Simulation summary

We ran r2SCAN on NaAgAl2S4 (sodium silver aluminum sulfide) (No. 82) (-1% biaxial strain parallel to (001)) and found that its mean atomic volume is 21.9 Å^3/atom.

We ran rev-vdW-DF2 on 2H-tin disulfide (No. 164) and found that its mean atomic volume is 23.0 Å^3/atom.

We ran PET-OMat-S (machine-learned potential) on the Ca-Y-Pt compound CaYPt2 (No. 123) and found that its mean atomic volume is 21.6 Å^3/atom.

When the Ta-Mo-Ni compound TaMo3Ni2 (No. 42) is calculated with PBEsol, the mean atomic volume is 14.1 Å^3/atom.

We ran LDA on CuAlS2 (P63/mmc) (+2.4% uniaxial strain along [11-20]) and found that its mean atomic volume is 18.0 Å^3/atom. Experiment gives unstrained CuAlS2 (I-42d) a volume of 18.57 Å³/atom (diffraction).

We ran HSE12s on Nb3Mo3Ge2Si (P-62m) and found that its mean atomic volume is 15.5 Å^3/atom.

When K2Na2TiTe4 (C222) (+1% biaxial strain in the (100) plane) is calculated with MACE-MPA-0+D3(BJ) (machine-learned potential), the mean atomic volume is 37.2 Å^3/atom.

When Lu3HfPd4 (Cm) (+1.6% uniaxial strain along [001]) is calculated with HSE06, the mean atomic volume is 20.5 Å^3/atom.

We ran r2SCAN on CsNaSeF6 (No. 149) (+1% biaxial strain parallel to (0001)) and found that its mean atomic volume is 20.4 Å^3/atom.

When Mo2Si (molybdenum silicide) (No. 164) is calculated with r2SCAN, the mean atomic volume is 14.6 Å^3/atom.

When the Mg-Ni-Ag compound Mg2NiAg (No. 123) is calculated with LDA, the mean atomic volume is 15.0 Å^3/atom.

We ran rVV10 on antimony selenobromide (No. 36) and found that its mean atomic volume is 30.6 Å^3/atom.

When BeZn5SSe5 (No. 6) is calculated with MACE-MPA-0+D3(BJ) (machine-learned potential), the mean atomic volume is 21.2 Å^3/atom.

We ran LDA on In5P3As2 (No. 119) and found that its mean atomic volume is 25.6 Å^3/atom.

When the Zr-Pd-Zn compound ZrPd2Zn3 (No. 99) is calculated with PBEsol, the mean atomic volume is 15.2 Å^3/atom.

We ran r2SCAN on Si5C3 (No. 38) (pressure: 16 GPa) and found that its mean atomic volume is 11.2 Å^3/atom.